{"formula": "Ti2Pt2GeSi", "sg": "R3m", "case": "-3% biaxial strain in the (0001) plane", "xc": "PBEsol", "average volume per atom [Å³ per atom]": 16}
{"formula": "In4PAsSb2", "sg": "P3m1", "xc": "AM05", "average volume per atom [Å³ per atom]": 31}
{"formula": "HfZr3Ru4Sb4", "sg": "P-43m", "xc": "r²SCAN+SOC", "average volume per atom [Å³ per atom]": 21}
{"formula": "AlB2-type titanium diboride", "sg": "P6/mmm", "expt.": "volume 8.55 Å³/atom (diffraction)", "xc": "SevenNet-l3i5 (machine-learned potential)", "average volume per atom [Å³ per atom]": 9}